{"formula": "Mg₇In", "sg": "No. 225", "xc": "r2SCAN meta-GGA", "enthalpy of formation [eV per atom]": -0.03}
{"formula": "TiIr₄Pt", "sg": "No. 216", "xc": "SCAN+rVV10", "D(E) averaged from about 0.2 eV below to about 0.2 eV above EF [states/eV per atom]": 1.119}
{"formula": "Ga₂BiPO₈", "sg": "No. 65", "xc": "GGA-PBEsol", "K0 [GPa]": 190}
{"formula": "BaSr2CaSe4", "sg": "Cmmm", "case": "+0.75% biaxial strain in the (010) plane", "xc": "r2SCAN meta-GGA", "remark": "without LO-TO splitting", "top zone-centre optical mode [1/cm]": 191}
{"formula": "TaNbPd₂", "sg": "No. 123", "xc": "MS0", "enthalpy of formation [eV per atom]": -0.39}
{"formula": "RbCN", "sg": "No. 59", "xc": "GGA-PBEsol", "V/N [Å^3/atom]": 25.6}
{"formula": "trigonal caesium bismuth bromide", "xc": "mTASK", "computed minimum direct band gap [eV]": 3.854, "experiment": "band gap = 2.54 eV (undoped)"}
{"formula": "Ba₃SrAsSbBr₂", "sg": "No. 6", "xc": "HSE06 hybrid DFT", "computed band gap [eV]": 1.58}
{"formula": "Cd₅S₂Se₂Te", "sg": "No. 44", "xc": "Stillinger-Weber (force field)", "isotropic shear modulus μ (Hill approximation) [GPa]": 30.59, "VRH Young's modulus [GPa]": 76.99, "Poisson's ratio (Hill)": 0.259, "longitudinal acoustic velocity (polycrystalline average) [km s⁻¹]": 4.141, "S-wave velocity of the polycrystalline material [km s⁻¹]": 2.363, "Debye temperature derived from elastic moduli [K]": 258.6}
{"formula": "KBiTi2O6", "sg": "P4mm", "xc": "r2SCAN+D3(BJ)-ATM", "V/N [Å^3/atom]": 12.5}
{"formula": "AuCu2Zn", "sg": "P4/mmm", "xc": "HSE06 hybrid DFT", "K0 [GPa]": 125}
{"formula": "RuAl₄", "sg": "No. 187", "xc": "HSEsol", "D(E) averaged from about 0.2 eV below to about 0.2 eV above EF [states/eV per atom]": 0.338}
{"formula": "L12 Ni3Sn", "sg": "Pm-3m", "case": "+1.6% uniaxial strain along [001], other dimensions held", "xc": "HSE06 hybrid DFT", "remark": "without LO-TO splitting", "top zone-centre optical mode [1/cm]": 249}
{"formula": "indium monoantimonide", "case": "ε_[001] = +2.4%, uniaxial", "xc": "PET-OMat-S (machine-learned potential)", "V/N [Å^3/atom]": 36.7, "experiment": "unstrained InSb (F-43m): volume = 34.12 Å³/atom (diffraction)"}
{"formula": "AlIn₂Se₂S₂", "sg": "No. 12", "xc": "r2SCAN+D3(BJ)", "D(E) averaged from about 0.4 eV below to about 0.4 eV above EF [states/eV per atom]": 0.211, "mixing energy relative to In₃Se₂S₂ and Al₃Se₂S₂ in the C2/m structure [meV per atom]": 38.70}
{"formula": "rutile tin(IV) oxide", "sg": "No. 136", "case": "under uniaxial strain of -3% in the [001] direction, other dimensions fixed", "xc": "MACE-MPA-0 (machine-learned potential)", "remark": "without LO-TO splitting", "top zone-centre optical mode [1/cm]": 740, "experiment": "unstrained SnO2 (rutile, P42/mnm): highest zone-centre phonon = 782 cm⁻¹ (single crystal, B2g)"}
{"formula": "RbKMgH₄", "sg": "No. 107", "case": "pressure: 20 GPa", "xc": "r2SCAN meta-GGA", "remark": "without LO-TO splitting", "top zone-centre optical mode [1/cm]": 1810}
{"formula": "V₂Mn", "sg": "No. 139", "xc": "HSE06 hybrid DFT", "D(E) averaged from about 0.2 eV below to about 0.2 eV above EF [states/eV per atom]": 0.362, "avg. Fermi velocity vF [10⁵ m/s]": 5.872}
{"formula": "Ag₂GeTe₃", "sg": "No. 8", "xc": "GGA-PBEsol", "D(E) averaged from about 0.4 eV below to about 0.4 eV above EF [states/eV per atom]": 0.286}
{"formula": "MgPbSnSe₃", "sg": "No. 156", "xc": "r2SCAN meta-GGA", "computed band gap [eV]": 0.38}
{"formula": "SrMg₂TeO₆", "sg": "No. 148", "xc": "GGA-PBEsol", "enthalpy of formation [eV per atom]": -2.17}
{"formula": "NbRhPtZn", "sg": "I-4m2", "xc": "SevenNet-0 (machine-learned potential)", "V/N [Å^3/atom]": 15.4}
{"formula": "Mg₅NiO₆", "sg": "No. 12", "xc": "r2SCAN+rVV10", "enthalpy of formation [eV per atom]": -2.72}
{"formula": "MgZrIrGa", "sg": "F-43m", "xc": "EV93", "conduction-band effective mass [m0]": 1.43}
{"formula": "Rb2Na2TiSe4", "sg": "C222", "xc": "r2SCAN meta-GGA", "hole effective mass (harmonic mean over directions) [m0]": 1.330, "Γ-point frequency of the computational cell's topmost phonon branch [1/cm]": 346.9}
{"formula": "calcite calcium carbonate", "case": "pressure: 7.5 GPa", "xc": "GGA-PBEsol", "K0 [GPa]": 114, "experiment": "CaCO3 (calcite, R-3c) at ambient pressure: bulk modulus = 73.2 GPa"}
{"formula": "LiLaSTe", "sg": "No. 156", "xc": "LDA (VWN)", "hole effective mass (harmonic mean over directions) [m0]": 0.534}
{"formula": "Na₂CdSTe", "sg": "No. 156", "case": "under +3.38% shear between [11̄00] and [0001]", "xc": "r2SCAN meta-GGA", "ΔE vs. the undeformed cell [meV per atom]": 1.411, "shear stress [GPa]": 0.510}
{"formula": "wurtzite boron monophosphide", "case": "under uniaxial strain of +1.6% in the [112̄0] direction, other dimensions fixed", "xc": "r2SCAN meta-GGA", "ΔE vs. the undeformed cell [meV per atom]": 3.756, "uniaxial stress (tension positive) [GPa]": 6.566}
{"formula": "Sn₂Si₃", "sg": "No. 8", "xc": "HSE06 hybrid DFT", "V/N [Å^3/atom]": 25.2}
{"formula": "tetragonal zircon bismuth vanadium tetraoxide", "case": "ε_[001] = +3%, uniaxial", "xc": "r2SCAN meta-GGA", "average transverse strain [%]": -1.024}
{"formula": "Zr2InN", "sg": "P63/mmc", "case": "+1.5% biaxial strain in the (0001) plane, other dimensions held", "xc": "PET-OMat-S (machine-learned potential)", "remark": "without LO-TO splitting", "top zone-centre optical mode [1/cm]": 470}